First-principles data

RbB2F7 (space group C2) | DFT-HSE06 | theoretical least direct gap 10.15 eV
beta-Lu$_2$Si$_2$O$_7$ | PBE0 | band gap by PBE0 7.28 eV [experiment: optical gap 7.15 eV (10 K, exciton peak in synchrotron VUV luminescence excitation)]
K$_2$AuIn intermetallic (space group Cmcm, no. 63) | DFT-r2SCAN | volume 36.7 Å³ per atom
SrAc2S4 (space group Cc) | DFT-r2SCAN | volume 26.4 Å³ per atom
sodium bismuth cobalt oxide NaBi$_4$CoO$_8$ (space group P$\bar{1}$, no. 2), spin polarisation off | r2SCAN+U | volume 14.9 Å³ per atom
bismuth oxide Bi$_2$O$_3$ (space group Cmc2$_1$, no. 36) | r2SCAN+rVV10 | density 8.65 g/cm³ | energy above competing phases 60 meV/atom | cohesive energy 4.01 eV/atom [experiment: Bi2O3 (P21/c): cohesive energy 1735.6 kJ/mol (298 K, enthalpy of atomisation at 298.15 K); Bi2O3 (bismite, P21/c): density 9 g/cm³]
RbSbF$_6$ (space group Fm$\bar{3}$m, no. 225) | DFT-r2SCAN | density 2.58 g/cm³ | energy above competing phases 32 meV/atom | cohesive energy 3.83 eV/atom
hafnium tantalum gallium carbide HfTaGaC (space group R3m, no. 160) | DFT-PBEsol (remark: metallic, and in good metals electrons carry most of the heat) | Debye mean of the sound speeds 3.09 km/s | highest sound speed in any direction 5.52 km/s | lowest sound speed in any direction 2.31 km/s | acoustic impedance of a polycrystal 61.6 MRayl | least lattice thermal conductivity at 300 K by Cahill's model 0.88 W/(m K)
barium platinum chloride BaPtCl$_6$ (space group P6$_3$/m, no. 176) | r2SCAN+rVV10 | density 4.17 g/cm³ | energy above competing phases 89 meV/atom | cohesive energy 3.54 eV/atom
NiSbF$_8$ (space group C2/m, no. 12) | r2SCAN+U | theoretical least direct gap 1.23 eV
magnesium nickel iron oxide Mg$_2$NiFeO$_4$ (space group Imma, no. 74), transition: Curie | r2SCAN+U fit to orders, mean field | mean-field Curie temperature by the fit to orders 100 K
Cu2S (space group C2/c) | DFT-r2SCAN | bulk modulus 61 GPa
lead gadolinium oxide PbGd$_2$O$_2$ (space group I4/mmm, no. 139) | DFT-r2SCAN | formation energy -2.72 eV per atom
K$_2$NaMoO$_3$F$_3$ (space group P4$_2$nm, no. 102) | DFT-r2SCAN | density 3.40 g/cm³ | energy above competing phases 57 meV/atom | cohesive energy 4.56 eV/atom
aluminum vanadium sulfide Al$_2$VS$_4$ (space group P3m1, no. 156) | DFT-r2SCAN | formation energy -1.24 eV per atom
magnesium aluminum titanium nitride MgAl$_3$TiN$_5$ (space group P3m1, no. 156) | DFT-HSE06 | theoretical least direct gap 2.91 eV | density 3.51 g/cm³